First-principles data

Task: estimate the DFT-PBEsol result for Cr1 Pt9 Ti2 [P4/mmm, No. 123].
Answer: formation energy -0.67 eV atom⁻¹

Q: What does MS1 give for S1 Te1 Ti6 [Pm, No. 6] (remark: doubtful: it includes the strain energy of another functional's geometry)?
A: The E_rel (reference: Amm2 ordering, 0% unlike pairs) is 2.642 meV per atom.

Task: estimate the hybrid DFT (HSE06) result for Sr2AuAsO6 [C2/m] (+1.5% biaxial strain in the (010) plane).
Answer: average volume per atom 13.4 Å³/atom

Q: What does hybrid DFT (HSE06) give for Hg1 K2 Si1 Te4 [I4̄2m, No. 121] (-0.75% uniaxial strain along [001])?
A: The average volume per atom is 33.9 Å³/atom.

Task: estimate the DFT-PBEsol result for Cd3 Se1 Te4 Zn2 [Cm, No. 8].
Answer: average volume per atom 30.1 Å³/atom

Q: What does DFT-PBEsol give for MgV2S4 [Imm2] (at 4 GPa)?
A: The average volume per atom is 15.7 Å³/atom.

Q: What does PBEsol+SOC give for Cu2 Mn1 Sc1 [P4/mmm, No. 123]?
A: The net spin moment is 0.54 μB/atom.

Task: estimate the MACE-MPA-0 (machine-learned potential) result for C3 N1 Ti2 V2 [R3̄m, No. 166].
Answer: polycrystalline shear modulus in the Voigt-Reuss-Hill approximation 188.1 GPa, isotropic Young's modulus in the Voigt–Reuss–Hill (VRH) scheme 467.8 GPa, second-order elastic constant C11 543.8 GPa, second-order elastic constant C12 167.6 GPa, second-order elastic constant C13 201.8 GPa and second-order elastic constant C33 504.5 GPa
Experiment gives C3 N1 Ti2 V2 (alloy, Fm-3m) a Young's modulus of 450 GPa (sound velocity).

Q: What does PBE+U give for Ca1 Ni3 O6 Sr2 [Fmmm, No. 69]?
A: The net spin moment is 0.00 μB/atom.

Task: estimate the hybrid DFT (HSE06) result for Cu5 Fe3 [P2/m, No. 10] (remark: doubtful: the run may have ended in a false, metastable or unconverged electronic or spin state).
Answer: average DOS within approximately ±0.4 eV of the Fermi level 0.316 states/eV per atom and largest on-site spin moment 3.364 μB

Q: What does DD-PBE0 give for Cd2 Pb1 S1 Te2 [Imm2, No. 44]?
A: The theoretical direct band gap is 1.846 eV.

Task: estimate the hybrid DFT (HSE06) result for La2Cr2CSi2 [I4/mmm].
Answer: average DOS within approximately ±0.2 eV of the Fermi level 0.307 states/eV per atom